Computed values

r²SCAN+D3(BJ)-ATM run on cadmium oxide (Pm-3n) finished: average volume per atom = 19.9 Å^3/atom [measured: CdO (Fm-3m): volume 12.95 Å³/atom (diffraction)]
Stillinger-Weber (force field) run on ordered CdSe0.2Te0.8 (R3m) finished: average volume per atom = 32.7 Å^3/atom
MACE-MPA-0 (machine-learned potential) run on Ba2Sr2InGa3Al4 (I4mm) finished: average volume per atom = 28.1 Å^3/atom
r2SCAN run on Ba5AsP7 (Cm) finished: average volume per atom = 30.4 Å^3/atom
r²SCAN+D3(BJ) run on NaTaOCl4 (C2) finished: average volume per atom = 22.4 Å^3/atom
PBEsol run on silver aluminum selenide (P3m1), -1% biaxial strain in the (0001) plane finished: average volume per atom = 20.6 Å^3/atom [measured: unstrained AgAlSe2 (I-42d): volume 23.83 Å³/atom (diffraction)]
TM run on Tl3ClBr2 (P-3m1) finished: average volume per atom = 34.8 Å^3/atom
rigid-ion Morse (force field) run on pyrochlore scandium disilicate finished: average volume per atom = 9.7 Å^3/atom [measured: Sc2Si2O7 (C2/m): volume 11.47 Å³/atom (diffraction)]